Computed values

Compound  Symmetry  Case  Method  Remark  Calculated electronic band gap [eV]  measured
PdSeTe(010) slab  P21/m  5.9 Å film  HSE12s  -  0.00  -
BaNb2O6  C2/m  (110) surface, 10.8 Å film  HSE06  -  5.40  bulk BaNb2O6 (C2221): band gap 3.84 eV (powder, diffuse reflectance)
HgBiAs  R3m  (11-20) surface, 10.0 Å film  HSE12s+SOC  -  0.56  -
AuCuPt2(10-10) slab  R-3m  8.0 Å film  HSE06  -  0.00  -
Al2Au4Sr3(010) slab  C2/m  6.9 Å film  HISS  -  0.00  -
GaMnSn  -  (001)-oriented film, about 12 Å thick, with Zn for the outermost Sn  PBEsol  -  0.00  -
Al5PRu6(001) slab  Immm  18.8 Å film  r2SCAN  -  0.00  -
hexagonal B2Ta(10-11) slab  -  16.6 Å film  rev-vdW-DF2  -  0.00  bulk B2Ta (P6/mmm): band gap 0 eV (metallic, no gap)
Ag4AlB2GaS8  C2  -  r2SCAN  -  2.26  -
AuNi2Zn(100) slab  Pmmn  6.4 Å film  r2SCAN  -  0.00  -
Ag2GeIn2O6(010) slab  C2/m  9.5 Å film  mBEEF  -  0.67  -
Sc3MnAl3Si2  P-62m  (10-10) surface, 11.4 Å film  r2SCAN  not the ground state  0.00  -
Mg2Pd4Sn3(001) slab  C2/m  9.1 Å film  SCAN+rVV10  -  0.00  -
AsSn  I4mm  -  HSE06  -  0.00  -
Hg3MgSeTe3(11-20) slab  R3m  11.3 Å film  HISS  -  1.56  -
Ba2SeTe(110) slab  P4/mmm  6.8 Å film  HSE06  -  2.78  -
Ba2F2LiNaTe2  P-4m2  -  M05  -  4.49  -
Li2PbO3  -  (010) film, about 14 Å thick, with Sn for the outermost Pb  r2SCAN  -  1.51  -
Br6CaCsSb(11-20) slab  P312  14.7 Å film  PBEsol  -  2.89  -
AgIr2Mg6(11-20) slab  P-3m1  6.8 Å film  PBEsol  -  0.00  -
S2SeSn2Te  Pm  -  HSE06+D3(BJ)  -  0.47  -
Hf6In2N  Fm-3m  -  HSE06  -  0.00  -
Mg6Zn2S3O2SeTe2  Pmm2  -  HSE12s  -  0.63  -
Co3Ga2(110) slab  P4/mmm  4.0 Å film  r2SCAN  -  0.00  -